DFT results

Experimentally, unstrained HgTe (F-43m) has a volume of 34.01 Å³/atom (diffraction). According to DFT (LDA), cinnabar-type HgTe (-0.5% biaxial strain in the (0001) plane) (remark: doubtful: it relaxed to a cell whose proportions differ from the given one's by over 8%) has a volume of 26.5 Å³ per atom.
At the HSE06+D3(BJ)-ATM level, LaLuAl2O6 (I-42m) (at 1.5 GPa) shows a calculated smallest direct gap of 5.374 eV.
At the CHGNet 0.3.0 (machine-learned potential) level, anatase TiO$_2$ (+1.5% biaxial strain in the (001) plane, other dimensions held) shows an energy relative to the unstrained cell of 6.435 meV/atom and a mean in-plane stress, positive in tension of 6.180 GPa.
According to MACE-MPA-0 (machine-learned potential), LaYAl$_2$O$_6$ (R32) (-1% biaxial strain in the (0001) plane) has an energy relative to the unstrained cell of 3.051 meV/atom and a mean in-plane stress, positive in tension of -4.574 GPa.
At the DFT-PBE level, YTaAg2Cu8 (R3m) (+2% biaxial strain in the (0001) plane) shows a volume of 14.9 Å³ per atom.
At the DFT-PBEsol level, TiIr$_2$PdSi$_4$ (Pm) (on the lattice of TiIr2NiSi4) shows a density of states within about 0.2 eV of the Fermi level of 0.402 states/eV per atom.
At the GFN1-xTB (tight binding) level, ordered Ge$_{0.75}$Si$_{0.25}$ (P3m1) (+4.5% shear strain between [0001] and [11-20]) shows a lowest optical phonon at the zone centre (negative if imaginary) of 54.28 cm⁻¹.
At the DFT-PBEsol level, ordered W$_{0.5}$Mo$_{0.5}$ (Cmme) (+1% biaxial strain in the (100) plane) shows a volume of 15.7 Å³ per atom.